Computed values

Na4CoPd3O8 in C2/m, #12 | r²SCAN+U | mean local plus induced spin moment per Co atom: 1 μ_B
La2Ni2GeP in P-6m2, #187 | r²SCAN | volume-specific absorption cross-section σ_abs/V of a small sphere in H₂O (400–700 nm): 20 μm²/μm³ | volume-specific absorption cross-section σ_abs/V of a small sphere in H₂O (700–1350 nm): 8.2 μm²/μm³
Rb2CuCr4O14·2H2O in P-1, #2 | r²SCAN+U | O 2p electron count per atom (filled states): 4.7 | barycentre of the filled part of the O 2p band referenced to the valence band edge Ev: -2.24 eV | H 1s electron count per atom (filled states): 0.3 | barycentre of the filled part of the H 1s band referenced to the valence band edge Ev: -6.82 eV
W3CoB3 in Cmcm, #63 | r²SCAN (remark: metallic, and in good metals electrons carry most of the heat) | K/G: 1.62 | longitudinal sound velocity: 6.64 km s⁻¹ | transverse sound velocity: 3.86 km s⁻¹ | average speed of sound: 4.28 km s⁻¹ | TD: 588 K | minimum phonon thermal conductivity: 1.7 W/(m·K)
WRu3Si2 in P4/mmm, #123 | r²SCAN | rigidity modulus: 144 GPa | elastic modulus (E): 372 GPa | Poisson's ratio ν: 0.29 | calculated density: 11.5 g/cc | hydrostatic bulk modulus: 303 GPa | Ranganathan–Ostoja-Starzewski anisotropy index: 0.23
SrTiPt2Zn in I-4m2, #119 | r²SCAN | plasma energy: 2.92 eV | Fermi velocity vF (rms): 2.66 ×10⁵ m/s | λ × ρ0: 17.0 ×10⁻¹⁶ Ω m² | lowest plasma frequency ωp: 2.38 eV | maximum plasma energy ħω_p: 3.16 eV | ρλ product along the best axis: 14.6 ×10⁻¹⁶ Ω m²
brezinaite (Cr3S4) | HSE06 | smallest eigenvalue of the electron effective-mass tensor: 0.51 mₑ | electron density-of-states effective mass: 2.0 mₑ | conduction-band effective DOS at 300 K: 7.1e+19 cm⁻³ | hole effective mass mp*: 0.70 mₑ | smallest principal hole effective mass: 0.41 mₑ | largest eigenvalue of the hole effective mass tensor: 1.3 mₑ
Au2Se3 in C2/c, #15 | r²SCAN+rVV10 | rate of change of the band gap with pressure: 14.3 meV/GPa | theoretical band gap volume deformation potential: -0.47 eV | theoretical logarithmic volume derivative of the minimum direct bandgap: -0.17 eV | hydrostatic bulk modulus: 33.1 GPa
CaCu3Al2 in Cmcm | r²SCAN | average atomic basin volume of calcium from Bader analysis: 14.8 Å³ | average atomic basin volume of copper from Bader analysis: 22.2 Å³ | average atomic basin volume of aluminum from Bader analysis: 10.3 Å³
FeVTe2 in P21/c | HSE06 | theoretical bandgap energy: 0.55 eV
K2TcI2Br4 in C2/m, #12 | r²SCAN+rVV10 | energy above hull (E_hull): 10 meV/atom | E_coh: 3.06 eV/atom | calculated density: 4.16 g/cc | E_form (SOC): -1.132 eV/atom
ErPd3S4 in Pm-3n | r²SCAN | Er 5d electron count per atom (filled states): 1.8 | Pd 4d electron count per atom (filled states): 9.0 | occupied Pd 4d band center relative to the Fermi level: -3.41 eV | S 3p electron count per atom (filled states): 4.5 | occupied S 3p band center relative to the Fermi level: -4.57 eV
Gd2Zr2O7 in Fd-3m, #227 | r²SCAN | Curie–Weiss temperature: -13 K; vs measured: Curie-Weiss temperature -7.7 K
WNi3 in I4/mmm | r²SCAN (remark: metallic, and in good metals electrons carry most of the heat) | Wiedemann–Franz electronic thermal conductivity at 300 K: 34 W/(m·K) | K/G: 2.54 | longitudinal sound velocity: 5.69 km s⁻¹ | transverse sound velocity: 2.89 km s⁻¹ | average speed of sound: 3.24 km s⁻¹ | TD: 427 K | minimum phonon thermal conductivity: 1.2 W/(m·K)
SrCu4Al4 in I4/m | r²SCAN | colour parameter L*: 84 | a*: -1 | CIELAB b* (+ yellow, − blue): 2 | C*ab: 2
Tl2V3Br8 in C2/m, #12 | r²SCAN+U+rVV10 | barycentre of the filled part of the Br 4p band referenced to the valence band edge Ev: -3.14 eV
ScPtAg in Cmcm, #63 | r²SCAN | reflectance dip wavelength: 400 nm | reflectance R(λ_dip): 34 %
Ca4Au2N in I4/mmm, #139 | r²SCAN | volume-specific absorption cross-section σ_abs/V of a small sphere in H₂O (400–700 nm): 33 μm²/μm³ | volume-specific absorption cross-section σ_abs/V of a small sphere in H₂O (700–1350 nm): 7.8 μm²/μm³
MgBi in C2/m | r²SCAN+rVV10 | interband ε2 at 0.5 eV: 12 | interband ε2 at 0.75 eV: 8.7 | interband ε2 at 1 eV: 5.7 | interband ε2 at 1.25 eV: 5.8 | interband ε2 at 1.5 eV: 11 | interband ε2 at 2 eV: 6.8
CaPd7Sb2 in I4/mmm, #139 | r²SCAN | ΔHf: -0.48 eV/atom
(O2)SnF5 in C2, #5 | r²SCAN+rVV10 | magnetisation μ0M: 0.11 T
IrPd2Zn8 in Immm, #71 | r²SCAN (remark: metallic, and in good metals electrons carry most of the heat) | K/G: 3.54 | longitudinal sound velocity: 4.35 km s⁻¹ | transverse sound velocity: 1.97 km s⁻¹ | average speed of sound: 2.22 km s⁻¹ | TD: 272 K | minimum phonon thermal conductivity: 0.78 W/(m·K)
YScRh2 in P4/mmm, #123 | r²SCAN | average interband ε₂ between 800 and 2500 nm: 35
Cs2PtBr2Cl4 in I4/mmm | r²SCAN+rVV10 | electron density-of-states effective mass: 0.72 mₑ | conduction-band effective DOS at 300 K: 1.5e+19 cm⁻³ | ΔE to next CB: 0.80 eV | hole effective mass mp*: 3.1 mₑ | hole DOS mass mdh: 7.3 mₑ | Nv at 300 K: 5e+20 cm⁻³